Computed values

formula & space group & system & theory & remark & result & experiment \\
\hline
RuNiSi₄ & R3̄m, #166 & - & DFT (PBE) & - & volume 14.3 Å³/atom & - \\
Pb4SnS5 & I4/mmm & at 4 GPa & DFT (PBE) & - & volume 25.0 Å³/atom & - \\
LaNbO₄ & P4̄m2, #115 & lattice parameters set to YNbO₄ values & DFT (PBEsol) & - & electron effective mass 0.75 m_e & - \\
Hf₄AuCu & C2/m, #12 & - & DFT (PBE) & - & calculated band gap 0.00 eV & - \\
A15 Zr₃Au & Pm3̄n, #223 & (110) plane strained biaxially by -2% & DFT (r2SCAN) & - & calculated band gap 0.00 eV & unstrained Zr3Au (Pm-3n): band gap 0 eV (a metal, no gap) \\
As₃InO₄Se₂ & Amm2, #38 & - & DFT (PBEsol) & - & volume 14.7 Å³/atom & - \\
NbWMo₅ & Fmm2, #42 & uniaxially strained by +1.6% along [001], zero transverse strain & DFT (PBEsol) & - & mean distance to the nearest neighbour 2.725 Å; shortest distance from W to its first shell of neighbours 2.727 Å; longest distance from W to its first shell of neighbours 2.740 Å & - \\
InGaTe₂ & - & two-dimensional structure & PBE+D3(BJ) & doubtful & electron affinity 3.88 eV & - \\
In₂SbBi & P4mm, #99 & (001) plane strained biaxially by +2.25% & PBE+D3(BJ) & - & strain normal to the (001) plane -3.113 % & - \\
ZrMoPBr & Pmm2, #25 & lattice parameters set to ZrMoPI values & PBE+D3(BJ) & - & mean distance to the nearest neighbour 2.614 Å; mean distance from the Br site to its 4 nearest neighbours 2.922 Å & - \\
BaAl2B2O7 & R32 & +3% biaxial strain in the (0001) plane, other dimensions held & HSE06@PBE & - & calculated band gap 6.23 eV & unstrained BaAl2B2O7 (R32): optical gap 6.19 eV \\
In₄AlP₃As₂ & R3m, #160 & (0001) plane strained biaxially by -2.4% & MACE-MPA-0 (machine-learned potential) & - & volume 25.7 Å³/atom & - \\
rhombohedral LaAlO₃ & R3̄c, #167 & uniaxially strained by +3% along [0001] & HSE06+D3(BJ) & - & calculated band gap 5.41 eV & unstrained LaAlO3 (R-3c): band gap 5.6 eV (single crystal, optical measurement) \\
WP & P6̄m2, #187 & +3% biaxial strain in (0001), no Poisson relaxation & DFT (PBEsol) & without LO-TO splitting & highest zone-center phonon 376 cm-1 & - \\
cubic CsGeBr3 & Pm-3m & - & DFT (r2SCAN) & - & calculated smallest direct gap 0.750 eV & - \\
LiAlCr₄S₈ & F4̄3m, #216 & - & MACE-MPA-0 (machine-learned potential) & - & lowest optical phonon at the zone centre (negative if imaginary) 112.7 cm⁻¹ & - \\
TiSi₃O₈ & C2, #5 & - & SevenNet-0 (machine-learned potential) & - & formation energy -2.89 eV/atom & - \\
C & R3̄, #148 & - & DFT (PBEsol) & - & lattice constant a 6.323 Å; lattice constant c 3.848 Å; density 3.593 g/cm³; mean distance to the nearest neighbour 1.496 Å; shortest distance from C to another atom 1.481 Å & C (hexagonal diamond, P63/mmc): density 3.51 g/cm³ (theoretical density) \\
Co₃Cu₃Sn₂ & Pmm2, #25 & uniaxially strained by -1.2% along [100] & SevenNet-0 (machine-learned potential) & - & volume 13.5 Å³/atom & - \\
CdCrTe₂ & Cm, #8 & - & PET-OMat-S (machine-learned potential) & not the ground state; doubtful & formation energy -0.14 eV/atom & - \\
TiMn₅Sn₂ & Amm2, #38 & (100) plane strained biaxially by +3% & PET-OMat-S (machine-learned potential) & - & volume 15.4 Å³/atom & - \\
TiNb3Al2C2 & P-3m1 & - & PET-OMAD-S (machine-learned potential) & - & volume 14.1 Å³/atom & - \\
Na₂Be₃S₄ & P6̄m2, #187 & (0001) plane strained biaxially by +2.4% & DFT (PBEsol) & - & electron effective mass 0.58 m_e & - \\
FeSbS₄ & Cm, #8 & - & PBE+D3(BJ) & - & magnetic moment 0.00 μB/atom & - \\